Simulation summary

[DFT-PBEsol] C3N6Y2 (space group C2/m, no. 12), uniaxially strained by +2% along [010]: atomic volume = 12.6 A^3/atom
[rigid-ion Morse (force field)] Ba3O9Ti2Zr (space group Pmm2, no. 25), pressure: 3 GPa (remark: doubtful): atomic volume = 13.3 A^3/atom
[r2SCAN+D3(BJ)] Nb3VSe10 (space group Pm): atomic volume = 25.6 A^3/atom
[WC] TlCuSe (space group P63/mmc): atomic volume = 23.3 A^3/atom
[DFT-PBEsol] gamma-NOTa: atomic volume = 13.4 A^3/atom; vs measured: volume = 13.51 Å³/atom (diffraction)
[DFT-PBEsol] TiHfN2 (space group R-3m), at 8 GPa: atomic volume = 10.2 A^3/atom
[DFT-r2SCAN] BeCd3S2Te2 (space group Pm, no. 6): atomic volume = 26.9 A^3/atom
[DFT-r2SCAN] HfZrTi2N4 (space group R3m), at 3 GPa: atomic volume = 10.6 A^3/atom
[GFN1-xTB (tight binding)] GeSn (space group C2/m, no. 12), +0.8% (001) biaxial strain: atomic volume = 28.4 A^3/atom
[SevenNet-0 (machine-learned potential)] Br2FeI2Li (space group C2, no. 5), -1.5% (001) biaxial strain: atomic volume = 37.0 A^3/atom
[rev-vdW-DF2] MnO4 (space group P2/m, no. 10), NM calculation: atomic volume = 10.2 A^3/atom
[DFT-r2SCAN] GeV5 (space group P-62m, no. 189): atomic volume = 13.5 A^3/atom
[MACE-MPA-0 (machine-learned potential)] Ti3VC3 (space group Cmcm): atomic volume = 11.1 A^3/atom
[MACE-MPA-0 (machine-learned potential)] Cr2NbO8Ti (space group C222, no. 21), pressure: 6 GPa: atomic volume = 11.6 A^3/atom
[DFT-PBEsol] CuGa2Mg6 (space group P-62m, no. 189): atomic volume = 18.8 A^3/atom
[DFT-PBEsol] CaNi4Sb2 (space group R-3m, no. 166): atomic volume = 16.6 A^3/atom
[BLYP] YSO (space group P1): atomic volume = 19.3 A^3/atom
[DFT-r2SCAN] AgAu2CsSe2 (space group C2/m, no. 12): atomic volume = 32.2 A^3/atom
[DFT-r2SCAN] AgGaO8Se2 (space group C2/m, no. 12): atomic volume = 13.3 A^3/atom
[DFT-PBEsol] Ni2Ti2Zn3 (space group C2/m, no. 12): atomic volume = 13.5 A^3/atom
[DFT-PBEsol] CaSn2Te3 (space group Immm, no. 71): atomic volume = 31.5 A^3/atom
[SevenNet-l3i5 (machine-learned potential)] As3Be2PSi2 (space group C2, no. 5): atomic volume = 18.7 A^3/atom
[DFT-PBEsol] PbSeSnTe (space group Pmm2, no. 25), uniaxially strained by -0.5% along [100]: atomic volume = 30.1 A^3/atom
[DFT-PBEsol] famatinite Cu3S4Sb (space group I-42m, no. 121), uniaxially strained by +1% along [001]: atomic volume = 19.0 A^3/atom; vs measured: unstrained Cu3S4Sb (I-42m): volume = 19.49 Å³/atom (diffraction)